Computed values

HSE06+BSE gives Ge1 Mg8 O16 Si3 (Pm) a binding energy Eb of the lowest-energy direct exciton of 0.946 eV, a reflectance at 589 nm of 7.422 % and a n at 589 nm of 1.749.

r2SCAN+D3(BJ) gives AgF2 (Immm) (+1.5% biaxial strain in the (010) plane) a unit-cell edge length a of 3.463 Å, a length of lattice vector c of 5.520 Å, a ρ_calc of 5.831 g/cm^3, an average nearest-neighbour interatomic distance of 2.133 Å, a minimum distance from Ag to its nearest neighbors of 2.133 Å and a maximum distance from Ag to its first-shell neighbors of 2.133 Å. In the lab, unstrained AgF2 (Pbca) shows a density of 5.942 g/cm³ (293 K).

rVV10 predicts that C2H12Ga2N2 (P21/c) (remark: doubtful) has an orientationally averaged effective hole mass (harmonic average) of 2.260 m0.

PBEsol predicts that B7N2P5 (I-4m2) has a volume per atom of 9.9 Å^3/atom.

DD-PBE0+SOC gives Cu3 K2 Rb1 Sb2 (R3̄m) a theoretical smallest valence-to-conduction band gap at the same k-point of 1.898 eV.

PBEsol predicts that Cd2 S1 Se2 Sn1 (P3̄m1) has a volume per atom of 22.8 Å^3/atom.

r2SCAN predicts that C4 Si3 Zr1 (Amm2) has a ΔHf of -0.12 eV per atom.

r2SCAN+D3(BJ) predicts that Ag1 C2 Cu1 N2 O2 (P1̄) has a volume per atom of 13.9 Å^3/atom.

rev-vdW-DF2 predicts that Ge6 Pb1 Se8 (R3̄) has a ΔHf of -0.18 eV per atom.

LDA predicts that HfMnIrSn (F-43m) has a volume per atom of 15.4 Å^3/atom.

HSE06 predicts that C2 F6 Ni6 Si1 (P3̄1m) has a theoretical energy band gap of 0.55 eV.

r2SCAN+SOC predicts that Al4 Ni5 W1 (P4/mmm) (biaxial ε∥ = +3%, (001) plane) has a theoretical energy band gap of 0.00 eV.

HSE06 predicts that ZrVS3Se (Pm) (-1.5% uniaxial strain along [010]) has a net spin moment of 0.17 Bohr magnetons per atom.

HSE06 gives InAlPBi (P3m1) (remark: doubtful: it includes the strain energy of another functional's geometry) a ΔHf of -0.10 eV per atom.

MACE-MPA-0 (machine-learned potential) gives La4Ge2SSe (Imma) (Imma order with 46% unlike pairs) a ΔHf of -1.48 eV per atom.

LAK gives PdGe (palladium monogermanide) (Cmcm) (constrained to the PdSb lattice) a DOS within ~0.2 eV of EF of 0.724 states/eV per atom and a Fermi velocity averaged over the Fermi surface of 5.696 10⁵ m/s.

HSE06 predicts that NiWO4 (P2/c) (spins parallel) has a largest single-site spin moment (m_max) of 1.698 μB. In the lab, NiWO4 (P2/c) shows an ordered moment of 2.25 μB (for Ni, by neutron diffraction, on a single crystal).

r2SCAN predicts that Fe2Pt2PdNi2 (C2/m) has a DOS within ~0.2 eV of EF of 0.745 states/eV per atom, a spin polarisation of the electronic states near the Fermi level of -66.27 % and a largest single-site spin moment (m_max) of 3.152 μB.

r2SCAN+D3(BJ) gives Cd1 O6 Sr2 U1 (Fm3̄m) a theoretical energy band gap of 1.96 eV.

PET-OMat-S (machine-learned potential) predicts that Al5 Fe1 V2 (Cmmm) (pressure: 2.5 GPa) has a volume per atom of 14.0 Å^3/atom.

PBEsol predicts that Ni1 Pt1 Si4 (P2₁2₁2) has a bulk modulus K of 157 GPa.

PBEsol gives B1 Cu1 Ti1 (P3̄m1) (biaxial ε∥ = +3%, (0001) plane) a volume per atom of 11.8 Å^3/atom.

r2SCAN+rVV10 predicts that Br1 I1 Sn1 (Pnma) has a volume per atom of 34.2 Å^3/atom.

PET-OMat-S (machine-learned potential) predicts that Mo1 Nb2 Ru1 (Fm3̄m) has a ΔHf of -0.21 eV per atom.

r2SCAN gives Mg2 Pb2 Se5 Sn1 (I4/mmm) (pressure: 8 GPa) a volume per atom of 23.0 Å^3/atom.

PBEsol gives Hf5 Mg1 (P6̄2m) a DOS within ~0.2 eV of EF of 0.912 states/eV per atom.

HSE06 gives Au1 Co2 Cu1 Sn4 (P3̄m1) (remark: without LO-TO splitting) a highest optical phonon frequency at Γ of 245 cm⁻¹.

MACE-MPA-0 (machine-learned potential) predicts that Al1 K1 Se2 (I4/mcm) has a volume per atom of 27.1 Å^3/atom.

r2SCAN+D3(BJ)-ATM predicts that Ba1 Bi2 O6 Sr2 (I4/mmm) has a ΔHf of -2.18 eV per atom.

r2SCAN gives Mo1 Nb3 Ta2 W6 (Immm) (pressure: 1.5 GPa) a maximum distance from Nb to its first-shell neighbors of 3.233 Å and a volume strain εV of -0.568 %.

PBEsol gives Ag2 Ba1 Hf1 S2 Se1 Te1 (P1) a ΔHf of -0.98 eV per atom.

r2SCAN predicts that Co1 Ni5 Si3 (I4̄m2) has an elastic tensor component C33 of 298.5 GPa, an elastic tensor component C44 of 70.28 GPa, a VRH Poisson's ratio of 0.338, a polycrystalline longitudinal sound velocity of 6.501 km s⁻¹, a transverse sound velocity vt of the polycrystalline aggregate of 3.219 km s⁻¹ and a θD^el of 469.3 K.